DFT results

Sc3Ni4Al in No. 166 | r2SCAN | bulk elastic modulus 128 GPa
cubic BaSnO3 | evGW0 from r2SCAN | minimum direct band gap (evGW0) 3.64 eV [lab value: smallest direct gap = 3.57 eV (cubic perovskite, single crystal, 300 K, STEM-EELS)]
Ca16Mg7MnBi16 in No. 1 | r2SCAN+rVV10 | volume per atom 30.9 Å3/atom
Pr7TiNi8Bi8 in No. 216 | r2SCAN | volume per atom 23.8 Å3/atom
Mg5Te4S in I-4m2 | the study of doping limits (r2SCAN+rVV10, against HSE06's band edges) | n-type Fermi-level pinning position below the conduction band edge -0.31 eV | p-type dopability limit above the valence band edge 0.33 eV
Tm2PdAs in P21/m, (100) surface | RPBE | CO adsorption energy (RPBE) -0.89 eV
LuTiTaO6 in No. 33 | r2SCAN | αV/3 at 300 K (r2SCAN, full QHA) 7.2 ppm/°C | absolute ratio of negative- to positive-Grüneisen mode contributions to thermal expansion at 300 K, calculated with r²SCAN 0.00 %
MnCoCuGe2 in No. 51 | r2SCAN | maximum local magnetic moment 3.23 Bohr magnetons | spontaneous magnetization 0.00 T | magnitude of the spin polarisation P at the Fermi energy 0.00 % | energy advantage of parallel spin alignment over the best alternative arrangement -53 meV per magnetic atom
Ca3PbSe4 in No. 166 | HSE06 | calculated bandgap 2.53 eV
Al7HfTa16O48 in No. 69 | HSE06 | calculated bandgap 0.07 eV
(1 0 0) rock-salt ThN surface in No. 225 | r2SCAN | E_vac − EF 2.23 eV [lab value: ThN (Fm-3m): work function = 3.1 eV]
Fe4Ni15As in C2/m | r2SCAN | G-modulus 98 GPa | Young's modulus (Y) 255 GPa
TmAuW2O8 in No. 13 | r2SCAN | volume per atom 12.8 Å3/atom
Pd3Se2 in R32, (10-11) surface | the study of adsorption in HSE06+D4 (starting from r2SCAN's structures) | HSE06-D4 adsorption energy of OH 1.07 eV | ΔE_ads of O (HSE06-D4) 2.33 eV | ΔΔE_ads(O − OH) with the D4-corrected HSE06 hybrid functional 1.26 eV
(11-20) AuZn3 surface in No. 194 | r2SCAN | E_vac − EF 4.36 eV
Ba8Sr23CdO32 in No. 123, spin polarisation off | PBE0 | enthalpy of formation -2.64 eV per atom